DFT results

Sn$_2$Ni (P$\bar{1}$), 119Sn Mössbauer parameters | DFT (r2SCAN) | ⟨δ⟩ relative to CaSnO$_3$ or SnO$_2$: 2.27 mm/s
NbLaCa$_2$O$_6$ (Pc) | r2SCAN shifted to the HSE06 gap | E$_{onset}$ (direct absorption, α = 1/μm): 5.35 eV | theoretical absorption onset energy minus bandgap: 0.25 eV | E$_{onset}$ (direct absorption, α = 10/μm): 5.51 eV | direct optical absorption coefficient α at λ = 589 nm: 0.00 per μm | η$_{max}$ of an ideal 0.5 μm thick solar cell (direct transitions only): 0.0 %
C$_{13}$H$_{16}$AgBrN$_2$ (P$\bar{1}$) | r2SCAN+rVV10 | second-order elastic constant C$_{44}$: 6.1 GPa | second-order elastic constant C$_{55}$: 6.1 GPa | second-order elastic constant C$_{66}$: 5.1 GPa | second-order elastic constant C$_{14}$: -1.7 GPa | second-order elastic constant C$_{15}$: 0.5 GPa | second-order elastic constant C$_{16}$: -0.7 GPa
ziesite (V$_2$Cu$_2$O$_7$) | DFT (r2SCAN) | shear modulus G: 30.3 GPa | E-modulus: 80.8 GPa | Poisson's ratio σ: 0.33 | D$_{calc}$: 3.87 g cm⁻³ | bulk modulus of elasticity: 69.9 GPa | A$_U$: 2.5; vs observed: density = 3.869 g/cm³ (β (ziesite), calculated from X-ray cell), bulk modulus = 53.9 GPa (single crystal, single-crystal X-ray diffraction in helium)